HSE06 run on Rb₂MgIBr₃ (Immm, no. 71) finished: volume = 38.1 Å³/atom
PBEsol run on Ti2N2S (Cmc21), -1% uniaxial strain along [001] finished: volume = 17.6 Å³/atom
PET-OMat-S (machine-learned potential) run on MnPt₆In (P4/mmm, no. 123) finished: bulk modulus = 186 GPa
HSE06 run on BaSnO3 (R-3m) finished: volume = 15.4 Å³/atom [experiment: BaSnO3 (Pm-3m): volume 13.87 Å³/atom (diffraction)]
r2SCAN run on ScWFe (Imma, no. 74) finished: density of states within about 0.2 eV of the Fermi level = 0.589 states/eV per atom, spin polarisation near the Fermi level = 1.44 %, largest spin moment on one atom = 1.615 μB
PBEsol run on HfTiO₄ (P-42₁m, no. 113), -1.6% biaxial strain in the (001) plane finished: computed band gap = 2.39 eV [experiment: HfTiO4 (orthorhombic, Pbcn): optical gap 3.42 eV (film, annealed, indirect allowed transition, XPS Hf:Ti 0.38:0.62, optical absorption)]
HSE06+D3 run on N3Cl (Cmc21), at 4 GPa finished: computed smallest direct gap = 3.547 eV, hole mass (harmonic mean over directions) = 5.368 m_e
LDA run on PtNi7 (P-6m2) (remark: without LO-TO splitting) finished: highest zone-center phonon = 302 cm-1
LDA run on C₂H₂N₆O₄ (P2₁/c, no. 14), at 4.5 GPa finished: volume = 8.8 Å³/atom [experiment: C2H2N6O4 (P21/c) at ambient pressure: volume 11.47 Å³/atom (293 K, diffraction)]
r²SCAN+D3(BJ)-ATM+SOC run on Y₅HfN₆ (C2/m, no. 12), at 5 GPa finished: computed band gap = 0.00 eV
PET-OMat-S (machine-learned potential) run on Hf₂InSi₂ (Immm, no. 71) finished: volume = 18.5 Å³/atom
r2SCAN run on CoGe₂ (P4₂/mnm, no. 136), +1% biaxial strain in the (001) plane finished: strain normal to the (001) plane = -1.064 %
PBEsol run on In₃Ga₃NSb₅ (Pmm2, no. 25) finished: formation energy = 0.16 eV/atom
PBEsol run on InAg₂Sn₄ (C2/m, no. 12) finished: density of states within about 0.2 eV of the Fermi level = 0.466 states/eV per atom
r²SCAN+rVV10 run on Ta2Pd2GeSi (Pmc21) finished: density of states within about 0.4 eV of the Fermi level = 0.489 states/eV per atom
PBEsol run on Co2PtNi (Amm2), -3% biaxial strain in the (100) plane finished: magnetic moment = 1.15 μB/atom
PBEsol run on V₂Ni₅Pd₅ (Pmmm, no. 47) finished: volume = 12.5 Å³/atom
HSE06+D3 run on BiSb₃S₂Se₂Te₂ (Pm, no. 6), -3.6% uniaxial strain along [100] finished: computed smallest direct gap = 0.665 eV, energy relative to the unstrained cell = 7.594 meV/atom, uniaxial stress, positive in tension = -2.317 GPa
SG4 run on Hf₁₀Si₆C (P-31m, no. 162) finished: density of states within about 0.4 eV of the Fermi level = 0.507 states/eV per atom
r²SCAN0 run on SnGeSTe (Pm, no. 6), -3% uniaxial strain along [010] finished: computed band gap = 1.31 eV
HSE06 run on FeBi₂O₆ (Pnnm, no. 58), at 20 GPa finished: magnetic moment = 0.08 μB/atom
GW (G0W0@HSE06) run on Ge₂SSe₃ (Cm, no. 8) finished: computed smallest direct gap = 3.191 eV
PBEsol run on Cr₂TaNbC₄ (R-3m, no. 166), R-3m order with 40% unlike pairs finished: magnetic moment = 0.38 μB/atom
r2SCAN run on BaNb₅O₈ (P4/m, no. 83), +0.75% biaxial strain in the (001) plane finished: strain normal to the (001) plane = -0.215 %
r²SCANh run on Ag₃GeF₇ (R3m, no. 160), on the lattice of Ag3TiF7 finished: computed smallest direct gap = 2.273 eV, median energy of the optical transitions = 11.15 eV
PET-OMat-S (machine-learned potential) run on Au₅Pd (P4/mmm, no. 123) finished: bulk modulus = 140 GPa
r2SCAN run on Ta₃Nb₄Fe (P4/mmm, no. 123), spins ferromagnetic finished: magnetic moment = 0.10 μB/atom
r2SCAN run on Ti₅WCo₄ (P4/mmm, no. 123) finished: density of states within about 0.2 eV of the Fermi level = 0.970 states/eV per atom
r2SCAN run on K₂I₃Br (C2/m, no. 12) finished: electron effective mass = 0.83 m_e
HSE06 run on Cu₂CdHfSe₄ (Ama2, no. 40) (remark: doubtful: it includes the strain energy of another functional's geometry) finished: energy relative to the I-42m order = 84.24 meV/atom
WC run on B19 VPt (remark: doubtful: it includes the strain energy of another functional's geometry) finished: formation energy = -0.56 eV/atom
SevenNet-0+D3(BJ) (machine-learned potential) run on C₄H₂₀Cl₆Ir₂O₆ (P-1, no. 2), +1.6% biaxial strain in the (001) plane, other dimensions held finished: energy relative to the unstrained cell = 0.774 meV/atom, mean in-plane stress, positive in tension = 0.648 GPa